MACE-MPA-0 (machine-learned potential) gives an In_Cd center in hexagonal NaCdP in P6_3mc, no. 186 (1 in 8) a substitution energy of 0.2 eV.
PBEsol gives a (110) film of Li (about 10 Å thick) a WF of 3.3 eV.
LDA predicts that the trigonal GeSi2(11-20) surface in P3m1, no. 156 (7.8 Å film, hydrogen-capped) has an EA of 3.6 eV.
r2SCAN+D3(BJ)-ATM predicts that the (11-20) surface of Ga2AsSb in P3m1 (6.3 Å film) has an EA of 4.5 eV.
PBE+D3(BJ) gives a free-standing 2D crystal of monoclinic HfVS4 in P2/m, no. 10 (2 layers) a density of states within about 0.2 eV of the Fermi energy of 0.448 states/eV per atom, a spin polarisation in the vicinity of the Fermi level of 91.72 % and a largest local spin magnetic moment μ_spin of 1.018 μB.
PBE+D3(BJ) gives HfTe2 in C2/m a unit-cell parameter a of 6.732 angstrom, a lattice parameter b of 3.883 angstrom, a c-axis lattice parameter of 6.564 angstrom, a calculated density of 8.396 g/cc, an average distance from each atom to its closest neighbor of 2.869 angstrom and a mean separation ⟨d⟩ between hafnium and its 6 closest neighbors of 2.870 angstrom.
PBE predicts that a neutral N vacancy in rock-salt HfN in Fm-3m (32-atom cell) has a density of states within about 0.4 eV of the Fermi energy of 0.320 states/eV per atom.
r2SCAN predicts that Mn substituting for Li (site 1 of 2) in TiNb3Li4 in R-3m (under -1% of biaxial strain in the (111) plane, 1 in 16) has a density of states within about 0.4 eV of the Fermi energy of 0.566 states/eV per atom.
PBE+D3(BJ) predicts that a free-standing 2D crystal of 2H-tin(IV) sulfide in P-3m1, no. 164 (2 layers) has an average distance from each atom to its closest neighbor of 2.584 angstrom, a geometric thickness (center to center of the outermost atoms) of 8.790 angstrom and a mean layer spacing of 5.825 angstrom.
PBEsol gives the (110) surface of HfSnO4 in I41md (7.2 Å film) an EA of 5.5 eV.
PBE0@PBE gives the PbFCl-type yttrium oxide chloride(100) surface (5.9 Å film) a computed minimum direct band gap of 5.680 eV.
SevenNet-0 (machine-learned potential) predicts that platinum (Pt) has a cell volume per atom of 16 Å³ per atom. Measurements on Pt (Fm-3m) find a volume of 15.08 Å³/atom (diffraction).
rev-vdW-DF2 predicts that the rhombohedral HfZrSe4(11-20) surface in R-3m, no. 166 (9.9 Å film) has a density of states within about 0.2 eV of the Fermi energy of 0.157 states/eV per atom.
LDA gives nickel (Ni) a net magnetization of 0.6 μ_B/atom. When it is measured, the saturation moment per atom is 0.6 μB (bulk value).
PBE+D4 gives a neutral Bi vacancy (site 2 of 6) in Bi3Te2Se in P3m1 (36-atom cell) a computed largest Eg near the Fermi energy of 0.236 eV and a computed E_LUMO − E_HOMO of 0.000 eV.
SevenNet-0 (machine-learned potential) gives monoclinic Rh3Co2Al5 in C2/m, no. 12 (remark: without LO-TO splitting) a maximum zone-center phonon frequency (no LO-TO splitting) of 304 1/cm.